- PtPd₃Ge₂ in No. 187: GGA-PBEsol density of states within about 0.2 eV of the Fermi level 0.493 states/eV per atom
- In₂GeSTe₂ in No. 156: HSE density of states within about 0.2 eV of the Fermi level 0.108 states/eV per atom
- HfFeSi in P4/nmm: WC density of states within about 0.2 eV of the Fermi level 0.545 states/eV per atom
- NiIn₄Ag in No. 123: r²SCAN-L density of states within about 0.2 eV of the Fermi level 0.423 states/eV per atom
- TaAg in No. 129: r²SCAN+rVV10 density of states within about 0.2 eV of the Fermi level 0.775 states/eV per atom, mean Fermi velocity 4.354 10⁵ m/s
- CdPtSn in No. 216: AM05 density of states within about 0.2 eV of the Fermi level 0.406 states/eV per atom, mean Fermi velocity 10.35 10⁵ m/s
- VRh in P4/mmm, +2% uniaxial strain along [100], other dimensions held: HISS density of states within about 0.2 eV of the Fermi level 0.761 states/eV per atom, mean Fermi velocity 6.108 10⁵ m/s, energy relative to the unstrained cell 7.377 meV/atom, uniaxial stress, positive in tension 8.273 GPa
- Yb₃InC in No. 221, -1.5% axial strain in the [111] direction: r²SCAN (remark: doubtful: two programs disagree under PBEsol) density of states within about 0.2 eV of the Fermi level 1.384 states/eV per atom, uniaxial stress, positive in tension -0.830 GPa
- Cu₃AsS₄ in No. 215, +2% axial strain in the [001] direction: GGA-PBEsol density of states within about 0.2 eV of the Fermi level 0.320 states/eV per atom, energy relative to the unstrained cell 1.008 meV/atom, uniaxial stress, positive in tension 1.044 GPa
- InMn2Rh3 in P4/mmm: r²SCAN density of states within about 0.2 eV of the Fermi level 0.675 states/eV per atom, spin polarisation near the Fermi level 53.98 %, largest spin moment on one atom 3.871 μB
- ZrCoNiZn in No. 22, +3% (110) biaxial strain, out-of-plane dimension fixed: MS0 density of states within about 0.2 eV of the Fermi level 0.502 states/eV per atom, mean Fermi velocity 3.910 10⁵ m/s
- WAl₄ in No. 87: OFR2 density of states within about 0.2 eV of the Fermi level 0.501 states/eV per atom
- La₄IrSeS₂ in No. 10: mTASK density of states within about 0.2 eV of the Fermi level 0.560 states/eV per atom
- La₄AlSbSe₂ in No. 10: HSE density of states within about 0.2 eV of the Fermi level 0.260 states/eV per atom
- A15 Mo₃Ge: GGA-PBEsol (remark: doubtful) density of states within about 0.2 eV of the Fermi level 0.439 states/eV per atom
- MoN in No. 194, ε_biax = -1.5% in the (112̄0) plane: GGA-PBEsol density of states within about 0.2 eV of the Fermi level 0.368 states/eV per atom, energy relative to the unstrained cell 11.27 meV/atom, mean in-plane stress, positive in tension -12.50 GPa
- Gd2Pd6In in P-3m1, +1.5% uniaxial strain along [0001]: EV93 (remark: doubtful) density of states within about 0.2 eV of the Fermi level 0.373 states/eV per atom
- Pt₂Se₃ in No. 166: vdW-DF-cx density of states within about 0.2 eV of the Fermi level 0.534 states/eV per atom
- Zr3TaC4 in Pm-3m: GGA-PBEsol density of states within about 0.2 eV of the Fermi level 0.205 states/eV per atom, shear modulus (Hill average) 190.9 GPa, Young's modulus (Hill average) 461.1 GPa, elastic constant C11 554.8 GPa, elastic constant C12 116.6 GPa, elastic constant C44 174.2 GPa
- CeScSi in No. 139: GGA-PBEsol density of states within about 0.2 eV of the Fermi level 3.067 states/eV per atom, spin polarisation near the Fermi level 49.20 %, largest spin moment on one atom 0.686 μB; vs measured: CeScSi (P-1): ordered moment = 1.51 μB (for Ce, 1.5 K, neutron powder diffraction)
- U₂N₃I₃ in No. 6: r²SCAN+rVV10 (remark: doubtful) density of states within about 0.2 eV of the Fermi level 0.429 states/eV per atom, spin polarisation near the Fermi level 58.21 %
- TiNbCo6 in Fm-3m: r²SCAN density of states within about 0.2 eV of the Fermi level 0.814 states/eV per atom, shear modulus (Hill average) 137.8 GPa, Young's modulus (Hill average) 348.7 GPa, elastic constant C11 373.1 GPa, elastic constant C12 184.0 GPa, elastic constant C44 177.5 GPa
- Eu₂BiSb₂ in No. 71, at 2 GPa: N12 density of states within about 0.2 eV of the Fermi level 1.022 states/eV per atom, spin polarisation near the Fermi level 64.18 %, largest spin moment on one atom 6.603 μB
- tetragonal HgO: r²SCAN density of states within about 0.2 eV of the Fermi level 0.347 states/eV per atom, mean Fermi velocity 3.016 10⁵ m/s